Calculated properties

Experiment gives TiS3 (P21/m) a highest zone-centre phonon of 556 cm⁻¹ (monoclinic, 300 K, Raman spectroscopy). vdW-DF-cx gives titanium trisulfide (TiS3) in P2_1/m (remark: without LO-TO splitting) a highest phonon wavenumber at q = 0 (without LO–TO splitting) of 533 1/cm.
r2SCAN gives celestine (strontium sulfate) in Pnma a cohesive energy per atom of 5.08 eV per atom.
Experiment gives Eu3Fe5O12 (Ia-3d) a bulk modulus of 155 GPa (garnet, single crystal, 298 K, from single-crystal stiffnesses). RPBE predicts that Eu3Fe5O12 garnet has a B0 of 116 GPa.
In the lab, NiTiO3 (R-3) shows an ordered moment of 2.3 μB (for Ni, neutron diffraction). BLYP predicts that ilmenite nickel titanate has a m_spin(Ni) of 1.51 μB.